formula & space group & system & measured & functional & remark & total magnetic moment per atom [Bohr magnetons per atom] \\
\hline
NiAgF₂(112̄0) & R3̄m, rhombohedral & d_slab = 8.7 Å & - & AM05 & - & 0.47 \\
EuCo2P2 & I4/mmm & (101) surface, 10.6 Å film & - & PBEsol & - & 1.39 \\
VCrPt₂ & P4/mmm, tetragonal & - & - & LDA & doubtful & 0.24 \\
AgCo₃CuAl₃ & P4mm, tetragonal & - & - & r2SCAN & - & 0.55 \\
Cr₄AlTe₈(001) & F4̄3m, cubic & d_slab = 16.6 Å & - & r2SCAN & - & 0.85 \\
Hf₂VS₆ & R3̄, rhombohedral & - & - & WC & - & 0.11 \\
CrZn4 & I4/m & (110) surface, 4.2 Å film & - & PBEsol & - & 0.55 \\
Rh₄Ni₅(100) & I4/mmm, tetragonal & d_slab = 11.6 Å & - & PBEsol & - & 0.59 \\
SrNi₂F₆(112̄0) & P3̄1m, trigonal & d_slab = 10.4 Å & - & WC & - & 0.44 \\
CoPtNiAl(112̄0) & R3m, rhombohedral & d_slab = 5.4 Å & - & HSE06 & - & 0.71 \\
Co3PdNi2 & P4/mmm & (110) surface, 7.1 Å film & - & PBEsol & - & 1.19 \\
Gd₂Ge₂O₇(110) & C2/m, monoclinic & d_slab = 11.1 Å & - & r2SCAN & - & 1.27 \\
BaSrV₄Mo₂O₁₆ & C2/m, monoclinic & - & - & PBEsol & - & 0.15 \\
VFePt₂ & Pmmn, orthorhombic & - & - & BEEF-vdW & doubtful & 0.46 \\
VRuCoGa & F4̄3m, cubic & - & VRuCoGa (alloy, Pm-3m): saturation moment per atom 0.21 μB (5 K, VSM magnetisation isotherm up to 40 kOe) & r2SCAN & - & 0.25 \\
Co₄Pd(101̄1) & R3̄m, rhombohedral & d_slab = 4.4 Å & - & optPBE-vdW & - & 1.50 \\
TaNbMoMn & F-43m & (110) surface, 6.6 Å film & - & PBEsol & - & 0.36 \\
CsVSSe₂ & P1̄, triclinic & - & - & SOGGA & - & 0.18 \\
Pr₂O₂Te(101) & I4/mmm, tetragonal & d_slab = 7.6 Å & - & PBEsol+SOC & - & 0.78 \\
NiGeO3 & R-3 & (11-20) surface, 9.9 Å film & - & HSE06 & - & 0.40 \\
Mn₅B₂Ga & I4/mcm, tetragonal & - & - & SCAN+rVV10 & - & 1.28 \\
FrCrSe₂ & - & (112̄0)-oriented film, ~8 Å thick, indexed on the ordered crystal's axes & - & PBEsol & - & 0.75 \\
Cd₂CuP₂O₈(001) & P1̄, triclinic & d_slab = 6.5 Å & - & TM & - & 0.08 \\
SrMoF₆(110) & I4/m, tetragonal & d_slab = 8.7 Å & - & AM05 & - & 0.25 \\